First-principles data

Formula	Symmetry	Method	Result	experiment
O7SiTiY2	Cm, #8	PBE0	calculated minimum vertical gap between the valence and conduction bands 7.14 eV; density 3.99 g/cc	-
CaY2Te2Br4	C2/m	HSE06	calculated minimum vertical gap between the valence and conduction bands 2.66 eV	-
Br2ClCs	R3m, #160	HSE06	calculated minimum vertical gap between the valence and conduction bands 3.55 eV	-
I3Sc	P63/mmc, #194	HSE06	calculated minimum vertical gap between the valence and conduction bands 2.44 eV	-
Ge2N3Na	Cmc21, #36	HSE06	calculated minimum vertical gap between the valence and conduction bands 4.19 eV	-
Ga2MgTe4	I-42m, #121	HSE06	calculated minimum vertical gap between the valence and conduction bands 1.35 eV; calculated fundamental gap including spin–orbit effects 1.07 eV	-
Na4Al3Ge3O12I	P-43n	HSE06	calculated minimum vertical gap between the valence and conduction bands 4.85 eV; calculated fundamental gap including spin–orbit effects 4.56 eV	-
Ag2FeGaTe4	P-4m2, #115	HSE06	calculated minimum vertical gap between the valence and conduction bands 0.80 eV	-
CaF6Si	R-3, #148	HSE06	calculated minimum vertical gap between the valence and conduction bands 10.19 eV	-
LiRaI3	Cmcm	r²SCAN+rVV10	calculated minimum vertical gap between the valence and conduction bands 4.07 eV	-
Ca4NO4Y	I4/mmm, #139	HSE06	calculated minimum vertical gap between the valence and conduction bands 2.01 eV	-
FO3SeY	P21/m, #11	HSE06	calculated minimum vertical gap between the valence and conduction bands 5.70 eV; density 3.88 g/cc; decomposition energy (negative if stable) -12 meV per atom	-
BrIPb	P21/m, #11	r²SCAN+rVV10	calculated minimum vertical gap between the valence and conduction bands 2.77 eV	-
I2Si	R-3m, #166	HSE06	calculated minimum vertical gap between the valence and conduction bands 2.26 eV	-
PbHfO3	Ima2	HSE06	calculated minimum vertical gap between the valence and conduction bands 3.91 eV	PbHfO3 (perovskite, Pbam): band gap = 3.4 eV (optical measurement)
AsOBr	P21/c	HSE06	calculated minimum vertical gap between the valence and conduction bands 2.88 eV	-